Rb2CdO2 [Ibam] | r2SCANh | volume 21.1 Å³/atom
TlGaSe2 [Pmn21] | N12 | volume 25.9 Å³/atom [experimental value: TlGaSe2 (I4/mcm): volume = 26.01 Å³/atom (diffraction)]
RhLaP [I4_1md, No. 109], -2.4% uniaxial strain along [110] | MACE-MPA-0 (machine-learned potential) | volume 20.3 Å³/atom
Mg3HgZn2S2Se4 [P1] | PET-OMat-S+D3(BJ) (machine-learned potential) | volume 24.1 Å³/atom
Y3TeS2 [P-3m1, No. 164] | PET-OMat-S (machine-learned potential) | volume 23.7 Å³/atom
CoYF6 [R-3, No. 148] | PBEsol (remark: doubtful: two programs disagree under PBEsol) | volume 16.3 Å³/atom
Co2MgSr3O6 [C2, No. 5] | MACE-MPA-0 (machine-learned potential) (remark: not the ground state) | volume 15.7 Å³/atom
Al2Ga3InN6 [Cm, No. 8] | PBEsol | volume 11.7 Å³/atom
defect chalcopyrite In2CdTe4 | PET-MAD-S 1.6 (machine-learned potential) | volume 36.2 Å³/atom [experimental value: volume = 34.10 Å³/atom (diffraction)]
NiPtCo2Cu2 [P4/mmm, No. 123] | r2SCAN | volume 11.9 Å³/atom
Na3TeF [Pm-3m, No. 221], -2.4% biaxial strain in the (001) plane | r2SCAN+D3(BJ) | volume 19.1 Å³/atom
TaYB4 [P6/mmm, No. 191] | MS1 | volume 10.3 Å³/atom